Computed values

- PuIr3B2 in P6/mmm, biaxially strained by +0.8% in the (0001) plane: MACE-MPA-0 (machine-learned potential) (remark: without LO-TO splitting) highest optical phonon frequency at Γ 642 1/cm
- W2Ni in I4/mcm: PET-OMat-S (machine-learned potential) (remark: without LO-TO splitting) highest optical phonon frequency at Γ 359 1/cm
- Cs3TeO3F3 in R3: SevenNet-l3i5 (machine-learned potential) (remark: without LO-TO splitting) highest optical phonon frequency at Γ 735 1/cm
- Ge (germanium) in C2/m: LDA (remark: without LO-TO splitting) highest optical phonon frequency at Γ 308 1/cm [measured: Ge (Fd-3m): highest zone-centre phonon 301 cm⁻¹ (Raman spectroscopy)]